Mo12Co17 (No. 160) / r²SCAN / shear modulus: 35 GPa / Young's modulus: 100 GPa
BaGa2As2O7 (No. 62) / r²SCAN / shear modulus: 18 GPa / Young's modulus: 45 GPa
elpasolite caesium silver indium chloride / r²SCAN / shear modulus: 12 GPa / Young's modulus: 32 GPa
tin(IV) oxide (SnO2) (No. 227) / r²SCAN / shear modulus: 15.5 GPa / Young's modulus: 44 GPa [experiment: SnO2 (P42/mnm): shear modulus 98 GPa (polycrystal, ultrasonic), Young's modulus 263 GPa (298 K)]
In3SiO6 (R-3) / r²SCAN / shear modulus: 52 GPa / Young's modulus: 142 GPa
CuGa5Se8 (No. 111) / r²SCAN / shear modulus: 27 GPa / Young's modulus: 68 GPa
VSO4 (No. 63) / r²SCAN+U / shear modulus: 48 GPa / Young's modulus: 121 GPa
Mg5Pd2In4 (No. 14) / r²SCAN / shear modulus: 27 GPa / Young's modulus: 70 GPa